DFT results

Compound; Space group; System; expt.; Theory; Remark; Result
B2 YAs; -; -; -; PBEsol; -; "near-Fermi-level density of states (DOS, window half-width ≈ 0.2 eV) 0.590 states/eV per atom; mean Fermi velocity ⟨v_F⟩ 3.690 10⁵ m/s"
Zr5S4; I4/m; at a pressure of 20 GPa; -; PET-OMat-S (machine-learned potential); -; atomic volume 17.4 Å³/atom
CH6N4O4; P21/c; -; volume = 9.09 Å³/atom (296 K, diffraction); PBEsol+D3; -; atomic volume 8.0 Å³/atom
ZrFeCoIn; F-43m; -; -; PBEsol; -; "near-Fermi-level density of states (DOS, window half-width ≈ 0.2 eV) 0.330 states/eV per atom; mean Fermi velocity ⟨v_F⟩ 2.213 10⁵ m/s; Hill shear modulus 92.98 GPa; E_VRH 237.2 GPa; C11 288.4 GPa; C12 120.1 GPa"
Zn3Se2Te; I-4m2; [100] axis strained by +3%, remaining dimensions unchanged; -; PBE0-1/3; -; "strong-absorption edge at α = 10 × 10⁴ cm⁻¹ 4.167 eV; R at 589 nm 18.11 %; refractive index n (λ = 589 nm) 2.482; extinction coefficient at 589 nm 0.000; refractive index n (λ = 193 nm) 3.074; extinction coefficient at 193 nm 1.212"
MAX-phase Nb2GaC; -; uniaxially strained by -1% along [0001]; -; HSE06; -; "near-Fermi-level density of states (DOS, window half-width ≈ 0.2 eV) 0.348 states/eV per atom; energy relative to the unstrained structure 1.090 meV atom⁻¹; uniaxial stress (+ tensile, − compressive) -1.874 GPa"
Mn5Co6Ge; Immm; -; -; r²SCAN; -; atomic volume 11.5 Å³/atom
Pb3SnS2Se2; Pmm2; uniaxially strained by +1.5% along [100]; -; mBJ; -; calculated E_g^dir 0.589 eV
La2SnO2; I4/mmm; -; -; MACE-MPA-0 (machine-learned potential); -; enthalpy of formation -2.68 eV/atom
PuCl3; -; sheet; -; HSE12; -; maximum local spin moment 4.968 Bohr magnetons
TlSbF6; R-3m; input structure in space group C2/m; -; r²SCAN; -; "C33 40.06 GPa; C44 4.09 GPa; energy per atom referenced to the R-3m structure -0.01 meV atom⁻¹; ν (Hill average) 0.341; longitudinal wave velocity of the polycrystalline aggregate 2.505 km/s; v_t (polycrystal) 1.230 km/s"
Ni4Sn3In; Cm; -; -; WC; -; atomic volume 16.8 Å³/atom
CoNiGa2; P4mm; -; -; MACE-MPA-0 (machine-learned potential); -; "v_t (polycrystal) 2.479 km/s; elastic Debye temperature θ_D 360.6 K"
Tl2O2ClBr; Pmm2; -; -; vdW-DF-C09; -; electron effective mass 0.23 mₑ
ZnIrF6; R-3; -; -; SevenNet-l3i5 (machine-learned potential); -; lowest zone-centre optic mode frequency (negative when imaginary) 91.97 cm^-1
Sr4SbPBr2; P21/m; -; -; r²SCAN; -; hole effective mass (harmonic mean over directions) 0.643 mₑ
W3Si2; P4/mbm; -; -; optB86b-vdW; -; calculated E_gap 0.00 eV
CaAs2O4; I4/mmm; -; -; SCAN; -; hole effective mass (harmonic mean over directions) 0.504 mₑ
Mn3FeCo2Ni6; Pmm2; -; -; HSE06; -; total magnetic moment per atom 1.80 Bohr magnetons per atom
K2Ti4O9; C2/m; at 8 GPa; -; r²SCAN+D3(BJ); -; atomic volume 12.0 Å³/atom
V2GaS4; I41/amd; [110] axis strained by +2%, remaining dimensions unchanged; -; PBEsol+DMFT; -; "max. long-lived d moment (PM state) 2.394 Bohr magnetons; largest instantaneous d-electron local moment 2.693 Bohr magnetons"
Zn2LaAuTe4; P2/m; at 2 GPa; -; PBEsol; doubtful: the cell's symmetry or starting geometry may have kept it from a lower structure; atomic volume 25.3 Å³/atom
WCo2Zn; P4/mmm; -1.6% isotropic strain within the (001) plane; -; HISS+SOC; -; calculated E_gap 0.00 eV
Sn4HfS4Se6; P3m1; keeping the Sn4GeS4Se6 lattice; -; r²SCAN; -; electron effective mass 0.44 mₑ